Computed values

| Formula | Symmetry | Functional | Cell volume per atom [Å³ per atom] | experimental value |
|---|---|---|---|---|
| L10 iron palladium | P4/mmm | EAM (force field) | 13 | - |
| rhombohedral Ba2LaRuO6 | R-3 | hybrid DFT (HSE06) | 16 | Ba2LaRuO6 (P-1): volume 15.59 Å³/atom (diffraction) |